DFT results

rhombohedral Al₆Ge₅ (R-3c)
functional: HSE06
net magnetic moment μ: 0.00 μ_B/atom

orthorhombic In₃La₇O₂ (Cmmm)
functional: r²SCAN
cell volume per atom: 27.1 Å³ per atom

triclinic RuSn₇Ga₁₆O₄₀ (P1)
functional: r2SCANh
remark: the magnetic order is undecided
net magnetic moment μ: 0.03 μ_B/atom

Cs2TcO3F3 (P63mc)
functional: r2SCAN+rVV10
cell volume per atom: 18.9 Å³ per atom

tetragonal GaRbPo₂ (I4/mcm)
functional: HSE06
E_form: -0.65 eV/atom

tetragonal OsCeSi (P4/nmm)
functional: r²SCAN
calculated band-gap energy: 0.00 eV

cubic Pd₂₇OsMn₄ (Pm-3m)
functional: r²SCAN
remark: the magnetic order is undecided
largest atomic magnetic moment: 4.27 μB
magnetic polarization J: 0.02 T
modulus of the electron spin polarization P(EF): 1 %
magnetic energy difference ΔE = E_other − EFM (lowest-energy other order): -10 meV per magnetic atom

triclinic MoTa₇PdLa₇O₃₂ (P1)
functional: r²SCAN
shear modulus: 66 GPa
E-modulus: 171 GPa

cubic Ni₄ScGe (F-43m), (211) surface plane, spin-unpolarized
functional: r²SCAN
surface energy γ: 1.73 J m⁻²

trigonal Hf₁₆CsC₁₂Sb₈ (P-3m1)
functional: r2SCAN+rVV10
cell volume per atom: 19.7 Å³ per atom

Mg2SnSe4 (Fd-3m), interstitial Ag
functional: r2SCAN+rVV10
remark: in a cell of 14 atoms
binding energy Eb of one inserted Ag atom: -0.75 eV
effective volume of one added silver atom: 27.9 Å3

hexagonal SnCuSc (P6₃mc), (10-12) surface plane
functional: RPBE
RPBE ΔE_ads(*H): -0.65 eV

trigonal Ir₂Co (P-3m1), (01-12) surface plane, slab: large
functional: r²SCAN
H₂O adsorption energy (r2SCAN): -0.46 eV
NH₃ adsorption energy (r2SCAN): -1.07 eV
r2SCAN adsorption energy difference (H₂O minus NH₃): 0.61 eV

GeSeS (Pc)
functional: DD-RSH-CAM with spin-orbit coupling
calculated band-gap energy: 3.12 eV

Cu3PdSi4O12 (Pmma)
functional: r2SCAN+U+rVV10
E_form: -2.08 eV/atom

cubic Sc₂CaO₄ (Fd-3m)
functional: PBEsol
cell volume per atom: 13.1 Å³ per atom
measured: Sc2CaO4 (Pnma): volume = 12.20 Å³/atom (diffraction)